hexagonal TiB2: calculated and measured properties

Lattice constant c
- lab: 3.23 Å (AlB2 type)
- calculated, HSE06+D3: 3.153 Å
- calculated, PBE: 3.224 Å
- calculated, optB86b-vdW: 3.215 Å
- calculated, HSE06: 3.186 Å
- calculated, MS2: 3.234 Å
- calculated, PBEsol: 3.185 Å
- calculated, vdW-DF3-opt2: 3.21 Å
- calculated, B3LYP: 3.255 Å
- calculated, SCAN: 3.221 Å
- calculated, revPBE+D3: 3.157 Å
- calculated, PBE0: 3.2 Å
- calculated, LDA: 3.159 Å
- calculated, r2SCAN0: 3.199 Å
- calculated, r2SCAN: 3.223 Å

Thermal expansion at 300 K
- lab: 8.1 10⁻⁶/K (AlB2 type)
- lab: 7.8 10⁻⁶/K
- lab: 7.5 10⁻⁶/K (approximate mean value)
- lab: 8.28 10⁻⁶/K
- calculated, r2SCAN, fully quasi-harmonic: 5.1 10⁻⁶/K
- calculated, PBE: 4.956 10⁻⁶/K
- calculated, PET-OMAD-S (machine-learned potential): 5.548 10⁻⁶/K
- calculated, PBEsol: 4.646 10⁻⁶/K
- calculated, r2SCAN, quasi-harmonic to first order: 5 10⁻⁶/K
- calculated, PBEsol, quasi-harmonic to first order: 4.8 10⁻⁶/K
- calculated, PBEsol, fully quasi-harmonic: 4.9 10⁻⁶/K
- calculated, r2SCAN: 5 10⁻⁶/K

Resistivity at 300 K
- lab: 6.6 μΩ cm (single crystal, 298 K, four-point ac impedance)
- calculated, phonons alone in r2SCAN, at 300 K: 6.69 μΩ cm
- calculated, PBEsol: 6.407 μΩ cm
- calculated, r2SCAN: 6.83 μΩ cm

C44
- lab: 250 GPa (single crystal)
- lab: 260 GPa (single crystal, dynamic resonance)
- lab: 263.2 GPa (single crystal, 300 K, rectangular parallelepiped resonance)
- lab: 262.6 GPa (single crystal, 300 K)
- calculated, r2SCANh: 274 GPa
- calculated, vdW-DF2: 225 GPa
- calculated, r2SCAN+D4: 275 GPa
- calculated, PBE0: 282 GPa
- calculated, optB86b-vdW: 262 GPa
- calculated, HSE06+D3: 312 GPa
- calculated, revTPSS: 286 GPa
- calculated, r2SCAN+D3: 278 GPa
- calculated, r2SCAN: 266 GPa
- calculated, PBEsol: 275.6 GPa
- calculated, vdW-DF-cx: 267 GPa
- calculated, PBE: 258 GPa
- calculated, HSE06: 279 GPa
- calculated, LDA: 286.2 GPa

C11
- lab: 690 GPa (hexagonal, single crystal, 298 K)
- lab: 671 GPa (hexagonal)
- lab: 654.4 GPa (single crystal, 300 K)
- calculated, revPBE+D3: 710 GPa
- calculated, revTPSS: 681 GPa
- calculated, r2SCAN: 678.5 GPa
- calculated, LAK: 689 GPa
- calculated, LDA: 699.6 GPa
- calculated, BLYP: 604 GPa
- calculated, HSE06+D3: 758 GPa
- calculated, PET-OMAD-S (machine-learned potential): 635.3 GPa
- calculated, PBE: 649.9 GPa
- calculated, HSE06: 707 GPa
- calculated, SevenNet-0 (machine-learned potential): 464.2 GPa
- calculated, PBEsol: 676.1 GPa
- calculated, PBE0: 704 GPa
- calculated, rVV10: 642 GPa

C12
- lab: 56.5 GPa (single crystal, 300 K, rectangular parallelepiped resonance)
- calculated, LDA: 77.6 GPa
- calculated, SevenNet-l3i5 (machine-learned potential): 154.7 GPa
- calculated, HSE06: 67.52 GPa
- calculated, r2SCAN+D4: 67 GPa
- calculated, PBE0: 79.5 GPa
- calculated, r2SCAN: 66.8 GPa
- calculated, PBEsol: 71.13 GPa
- calculated, AM05: 71.4 GPa
- calculated, B3LYP: 79.4 GPa
- calculated, PBE: 68.43 GPa
- calculated, rVV10: 68.8 GPa
- calculated, PET-OMAD-S (machine-learned potential): 61.73 GPa
- calculated, revPBE: 66 GPa
- calculated, vdW-DF-cx: 69.4 GPa